Simulation summary

compound; symmetry; system; theory; remark; result; observed
stannite-type Cu2ZnGeSe4; -; -; PET-OMat-S (machine-learned potential); -; average volume per atom 22.5 Å3/atom; volume 21.73 Å³/atom (diffraction)
monoclinic vanadium selenide (V2Se5); P2_1/m; -; rVV10; -; E_form -0.35 eV atom⁻¹; -
triclinic Ga2Al2Te5Se; P1; -; DFT (PBEsol); -; E_form -0.37 eV atom⁻¹; -
cubic Ni-Ag-In compound NiAgIn; F-43m; -; optB88-vdW; without LO-TO splitting; highest-frequency Γ mode without LO–TO splitting 202 cm⁻¹; -
orthorhombic hafnium oxide (HfO2); Pca2_1; uniaxial ε_[001] = -4.5%, ε_⊥ = 0; PET-MAD-S 1.6 (machine-learned potential); -; "elastic strain energy 29.53 meV/atom; uniaxial stress (tension positive) -18.30 GPa"; -
stannite Cu2CdGeTe4; -; -; AM05; -; theoretical electronic band gap 0.00 eV; -
2H-SiC; -; -; hybrid DFT (HSE06); -; theoretical electronic band gap 3.24 eV; band gap 3.2 eV (2H)
CuI; P-3m1; -; r2SCAN+D3(BJ); -; lowest optical phonon frequency at Γ (imaginary shown as negative) 31.70 cm⁻¹; -
cubic Ti-Ru compound TiRu3; Pm-3m; -; DFT (r2SCAN); -; lowest optical phonon frequency at Γ (imaginary shown as negative) 131.4 cm⁻¹; -
trigonal lanthanum hafnium niobium oxide (LaHfNbO6); P-31c; biaxial ε_∥ = +0.5%, (0001) plane; r2SCAN-L; -; "elastic strain energy 0.601 meV/atom; mean biaxial stress (tension positive) 1.438 GPa"; -
RbAgSb2S4; C2; -; SG4; -; E_form -0.36 eV atom⁻¹; -
monoclinic Sr2Mg2Pt2Si3Ge; C2; -; DFT (PBEsol); -; "shear modulus (VRH average) 53.00 GPa; Hill Young's modulus E_H 131.9 GPa; Poisson's ratio (Voigt–Reuss–Hill average) 0.245; longitudinal sound speed in the polycrystalline material 4.854 km/s; speed of sound (shear waves, polycrystal) 2.822 km/s; Debye temperature Θ_D from the average sound velocity 347.9 K"; -
tetragonal rubidium cadmium bromide (Rb2CdBr4); I4/mmm; -; DFT (r2SCAN); -; CBM effective mass 0.44 m₀; -
AgCuZnSnTe4; I-4; -; hybrid DFT (HSE06); -; theoretical direct band gap 0.420 eV; -
herzenbergite (SnS); -; biaxial ε_∥ = +2.4%, (010) plane; DFT (PBEsol); doubtful: it relaxed to a cell whose proportions differ from the given one's by over 8%; "lowest optical phonon frequency at Γ (imaginary shown as negative) 35.21 cm⁻¹; orientation-averaged phonon thermal conductivity at 300 K 1.884 W/(m K); direction-averaged lattice contribution to the thermal conductivity at 300 K with every element isotopically pure 1.917 W/(m K)"; unstrained SnS (Pnma): thermal conductivity 2.42 W/(m K) (single crystal, 300 K, light flash and DSC)
trigonal lanthanum yttrium copper germanide (LaYCu2Ge2); P-3m1; -; DFT (r2SCAN); -; E_form -0.77 eV atom⁻¹; -
AgCuSn; P-6m2; on the lattice of AgCuGa; DFT (r2SCAN); -; theoretical electronic band gap 0.00 eV; -
hexagonal Ti5CN4; P-6m2; -; MACE-MPA-0 (machine-learned potential); -; "second-order elastic constant C44 31.84 GPa; Poisson's ratio (Voigt–Reuss–Hill average) 0.343"; Ti5CN4 (alloy, Fm-3m): Poisson's ratio 0.212 (298 K, sound velocity)
trigonal hafnium titanium tin carbide (HfTi3Sn2C6); P3m1; -; hybrid DFT (HSE06); -; theoretical electronic band gap 1.51 eV; -
hexagonal hafnium titanium silicide (HfTiSi); P-62m; -; HISS; -; density of states within about 0.2 eV of the Fermi energy 0.337 states/eV per atom; -
trigonal tantalum niobium molybdenum carbide (Ta2NbMo3C3); P3m1; -; DFT (r2SCAN); -; E_form -0.43 eV atom⁻¹; -
tetragonal Sr3Sc2O5S; P4/mmm; biaxial ε_∥ = +2.25%, (001) plane; r2SCAN+D3(BJ); -; "lowest optical phonon frequency at Γ (imaginary shown as negative) -34.71 cm⁻¹; ⟨ε_∞⟩ 4.219; orientationally averaged refractive index in the long-wavelength limit 2.054; optical birefringence (extraordinary minus ordinary) -0.010"; -
trigonal Pb5CdS5Se; P3m1; uniaxial ε_[0001] = +2%, ε_⊥ = 0; DFT (PBEsol); -; theoretical direct band gap 0.413 eV; -
orthorhombic Mo-Ni compound Mo3Ni; Cmmm; -; AM05; -; average volume per atom 14.1 Å3/atom; -
cubic lithium zirconium rhodium germanide (LiZrRhGe); F-43m; -; MS2; -; E_form -0.79 eV atom⁻¹; -
orthorhombic thallium niobium oxide (TlNbO4); Pnc2; -; DFT (PBEsol); -; bulk modulus B_0 134 GPa; -
orthorhombic bismuth copper oxide (BiCuO4); Cmmm; biaxial ε_∥ = +1%, (001) plane; DFT (PBEsol); -; lowest optical phonon frequency at Γ (imaginary shown as negative) 117.2 cm⁻¹; -
tetragonal magnesium cadmium zinc selenide (Mg2CdZnSe4); P-4m2; -; DFT (PBEsol); -; theoretical direct band gap 1.549 eV; -
monoclinic calcium titanium oxide (CaTi2O5); C2; -; hybrid DFT (HSE06); -; lowest optical phonon frequency at Γ (imaginary shown as negative) -84.88 cm⁻¹; -
monoclinic cadmium lead tin sulfide (CdPb3Sn2S6); Pm; pressure: 3 GPa; GAM; -; theoretical direct band gap 0.600 eV; -
Ge2STe3; Cm; +1.6% biaxial strain in the (001) plane; r2SCAN+D3(BJ); doubtful: a label or description may not fit the structure that was computed; average volume per atom 34.7 Å3/atom; -
SrPbF6; R-3; -; DFT (r2SCAN); -; "lowest optical phonon frequency at Γ (imaginary shown as negative) 89.21 cm⁻¹; ⟨ε_∞⟩ 2.622; orientationally averaged refractive index in the long-wavelength limit 1.619; optical birefringence (extraordinary minus ordinary) 0.077"; -